Simulation summary

MnCu4In (P63mc) / HSE06 / electronic density of states near the Fermi level (within about 0.4 eV): 0.225 states/eV per atom / spin polarisation near the Fermi level: 13.62 % / maximum local spin moment: 4.497 Bohr magnetons [expt.: ordered moment = 4.5 μB (for Mn, at 22 K, by neutron diffraction)]
RaPtBiO6 (P312), neutral O interstitial, 27-atom cell / r²SCAN+rVV10 / electronic density of states near the Fermi level (within about 0.4 eV): 0.669 states/eV per atom
trigonal NbGe$_2$ (P3$_2$12) / HSE06 / electronic density of states near the Fermi level (within about 0.4 eV): 0.293 states/eV per atom
hexagonal Ta$_2$WMoSe$_8$ (P$\bar{6}$m2) / rVV10 / electronic density of states near the Fermi level (within about 0.4 eV): 0.397 states/eV per atom
tetragonal LaScGa$_2$ (P4/mmm), Ba$_{\mathrm{La}}$ center, 1 in 8 / HSE06 / electronic density of states near the Fermi level (within about 0.4 eV): 0.474 states/eV per atom
cubic ZnCr$_2$Te$_4$ (Fd$\bar{3}$m), neutral Zn$_{\mathrm{i}}$ center, 28-atom cell / PBEsol / electronic density of states near the Fermi level (within about 0.4 eV): 0.336 states/eV per atom / spin polarisation near the Fermi level: 43.20 % / total spin moment per cell: 25.03 Bohr magnetons / maximum local spin moment: 3.146 Bohr magnetons
TiWN2 (P3m1), O substituting for N (next to 1 Ti and 3 W), 25% O / PBEsol+SOC / electronic density of states near the Fermi level (within about 0.4 eV): 0.528 states/eV per atom
Ta2NiAl3 (R-3m), In substituting for Al, 1 in 12 / PBEsol / electronic density of states near the Fermi level (within about 0.4 eV): 0.560 states/eV per atom
orthorhombic Ta$_{10}$Ge$_5$Si (F222) / r²SCAN+SOC / electronic density of states near the Fermi level (within about 0.4 eV): 0.356 states/eV per atom
hexagonal Sc$_2$NbB$_6$ (P6/mmm), neutral Nb$_{\mathrm{Sc}}$ center, 27-atom cell / PBEsol / electronic density of states near the Fermi level (within about 0.4 eV): 0.116 states/eV per atom
rhombohedral Sc$_3$TlB (R$\bar{3}$m) / rev-vdW-DF2 / electronic density of states near the Fermi level (within about 0.4 eV): 1.003 states/eV per atom
monoclinic La$_3$Ni$_8$Au (Cm), neutral v$_{\mathrm{La}}$ center (next to 4 La and 12 Ni), 36-atom cell / HSE06 / electronic density of states near the Fermi level (within about 0.4 eV): 0.472 states/eV per atom
tetragonal TiVC (I$\bar{4}$m2), neutral Va$_{\mathrm{C}}$ center (next to 4 Ti and 2 V), 30-atom cell / r²SCAN+D3(BJ)-ATM (remark: doubtful: the average over energy may be far from the value at the Fermi level itself, and can even change the other way) / electronic density of states near the Fermi level (within about 0.4 eV): 0.684 states/eV per atom
tetragonal ZrTiNi$_2$Ge$_4$ (P4mm), Bi$_{\mathrm{Ge}}$ center (site 1 of 3), 1 in 16 / BEEF-vdW / electronic density of states near the Fermi level (within about 0.4 eV): 0.689 states/eV per atom
rhombohedral Pt$_3$In$_4$ (R$\bar{3}$m), Ga$_{\mathrm{In}}$ center (7-fold site), 1 in 16 / PBEsol / electronic density of states near the Fermi level (within about 0.4 eV): 0.407 states/eV per atom
Ta3MoAs4P4 (Cm), Nb substituting for Ta (next to 5 As, 3 P and 3 Ta), 1 in 9 / v2-sregTM / electronic density of states near the Fermi level (within about 0.4 eV): 0.301 states/eV per atom